DFT results

Task: estimate the DFT (PBEsol) result for SrMg5Te5Se (space group Cm).
Answer: formation enthalpy -1.0 eV atom⁻¹

Task: estimate the DFT (r2SCAN) result for Ag substituting for Au in MnPd9Au2 (space group P4/mmm) (1 in 4) (remark: doubtful).
Answer: net spin magnetic moment per cell 11.63 μ_B

Task: estimate the r²SCAN+D3(BJ)+SOC result for the (112̄0) surface plane of Ir₇Rh₂ (space group P3̄1m) (4.7 Å thick film).
Answer: E_vac − EF 5.3 eV

Q: What does PET-OMAD-S (machine-learned potential) give for a neutral interstitial H atom in Hf₃Cu₄Si₄ (space group C2/m) (33-atom cell, μi = μi(pure element))?
A: The formation energy is 0.2 eV.

Task: estimate the r²SCAN+SOC result for the (001) surface plane of PtPd₈Sn₂ (space group Immm) (11.8 Å thick film) (remark: doubtful: it includes the strain energy of another functional's geometry).
Answer: γ_surf 1.4 J/m2

Q: What does DFT (r2SCAN) give for In substituting for Pb (site 2 of 6) in Pb₆SSe₃Te₂ (space group Pmm2) (1-in-12 replacement)?
A: The calculated energy separation between the highest filled and lowest empty states is 0.000 eV.

Task: estimate the hybrid DFT (HSE06) result for the (112̄0) surface plane of Au₂AgZn (space group R3̄m) (4.3 Å thick film).
Answer: calculated bandgap energy 0.0 eV

Task: estimate the DFT (PBEsol) result for the (100) surface of CrAsTe (space group Pca21) (9.4 Å film).
Answer: highest spin moment of any atom 2.914 μ_B

Q: What does PET-OMat-S (machine-learned potential) give for Cl substituting for Se in Ag2ZnGeSe4 (space group I-4) (1 in 16)?
A: The substitution energy is -0.3 eV.

Q: What does HSE12s give for the (112̄0) surface plane of Co₃Zn (space group P6̄m2) (5.0 Å thick film) (remark: doubtful: the cells may be in different spin or electronic states, so their differences needn't come from the stated change)?
A: The net magnetization is 1.6 μ_B/atom.

Task: estimate the DSH result for Co substituting for Se (site 2 of 3) in ZrSe₃ (space group P2₁/m) (1-in-24 replacement) (remark: doubtful).
Answer: calculated largest energy gap near the Fermi level 0.387 eV and calculated energy separation between the highest filled and lowest empty states 0.000 eV
As measured, undoped ZrSe3 (ZrSe3 type, P21/m) has an optical gap of 1.2 eV (optical absorption).

Task: estimate the DFT (r2SCAN) result for the (10-10) surface of Mg3ZnAl3Ge2 (space group P-62m) (17.5 Å film).
Answer: γ_surf 0.8 J/m2

Task: estimate the hybrid DFT (HSE06) result for Nb substituting for Ta in GaTaO₄ (space group I4₁md) (1-in-8 replacement).
Answer: calculated largest energy gap near the Fermi level 3.964 eV and calculated energy separation between the highest filled and lowest empty states 3.964 eV
In experiments on undoped GaTaO4 (P2/c), the band gap is 4.61 eV (powder, diffuse reflectance).

Task: estimate the r²SCAN+D3(BJ)-ATM result for the (010) surface plane of MgSc₅Se₆ (space group C2/m) (17.2 Å thick film).
Answer: D(E) averaged from about 0.2 eV below to about 0.2 eV above EF 0.544 states/eV per atom

Q: What does hybrid DFT (HSE06) give for Ag₂HgSnS₂Se₂ (space group C2)?
A: The a-axis lattice constant is 13.56 angstrom, the cell length b is 5.879 angstrom, the lattice constant c is 5.897 angstrom and the interaxial angle β in the conventional cell is 115.4 degrees.

Q: What does DFT (PBEsol) give for Si substituting for Ge (8-fold site) in Y2Pt4InGe3 (space group C222) (1 in 9)?
A: The a-axis lattice constant is 5.758 angstrom, the cell length b is 5.796 angstrom, the lattice constant c is 11.11 angstrom, the average of the 8 shortest interatomic distances from the doping site is 2.713 angstrom and the change in average atomic volume is -0.385 %.

Task: estimate the OFR2 result for a neutral vacant In site (site 4 of 4) in In₄Ga₂AlP₇ (space group R3m) (42-atom supercell) (remark: doubtful: the moment doesn't fit the electron count, so bands are partly filled on this k-mesh).
Answer: net spin magnetic moment per cell 1.679 μ_B and highest spin moment of any atom 0.310 μ_B

Q: What does PBEsol+D3(BJ) give for N substituting for S (next to 1 Ge) in Sr₂ZnGe₂OS₆ (space group P4̄2₁m) (1-in-12 replacement)?
A: The net spin magnetic moment per cell is 1 μ_B and the highest spin moment of any atom is 0.775 μ_B.

Task: estimate the DFT (PBEsol) result for Ge substituting for Sb (site 4 of 6) in In₂GaSb₃ (space group P3m1) (1-in-18 replacement).
Answer: calculated energy separation between the highest filled and lowest empty states 0.000 eV

Task: estimate the TASK result for the (010) surface plane of RhAsS (space group Pca2₁) (11.5 Å thick film).
Answer: calculated minimum direct band gap 0.674 eV

Task: estimate the BLYP result for the (100) surface of Y2PdGe2 (space group P4/mbm) (13.5 Å film).
Answer: D(E) averaged from about 0.2 eV below to about 0.2 eV above EF 0.592 states/eV per atom

Task: estimate the PET-MAD-S 1.6 (machine-learned potential) result for Fr₃CsCuBr₃ (space group Amm2).
Answer: formation enthalpy -1.4 eV atom⁻¹

Q: What does DFT (PBEsol) give for the (101̄0) surface plane of Mg₅Zn (space group R32) (9.2 Å thick film)?
A: The γ_surf is 0.8 J/m2.

Q: What does rev-vdW-DF2 give for SrMg₂I₆ (space group C2/m)?
A: The formation enthalpy is -1.6 eV atom⁻¹.